Q: What does PBEsol give for orthorhombic tantala (Ta$_2$O$_5$) (space group #55)?
A: The average volume per atom is 17.4 A^3/atom.
When Ta2O5 (Pmmm) is measured, the volume is 12.73 Å³/atom (diffraction).

Task: estimate the MACE-MPA-0 (machine-learned potential) result for cubic NiPbC (space group #216).
Answer: E$_{form}$ 1.49 eV atom⁻¹

Task: estimate the PBEsol result for Li4AlTaO6 (space group Amm2) (-1.5% biaxial strain in the (100) plane).
Answer: electron effective mass m* 1.32 m0

Q: What does vdW-DF give for tetragonal Sr$_2$HfSnO$_6$ (space group #87) (-1% biaxial strain parallel to (001))?
A: The calculated E$_{gap}$ is 4.42 eV.